- NdNbO4 (P21/c): r2SCAN density 6.26 g/cm³, energy above competing phases 46 meV/atom
- Ba1 O8 P2 Sn1 (R-3, #148): PBEsol, at 300 K with vibrations volume at 300 K with vibrations by PBEsol 13.25 Å³ per atom [experiment: Ba1 O8 P2 Sn1 (C2/m): volume = 14.13 Å³/atom (293 K, diffraction)]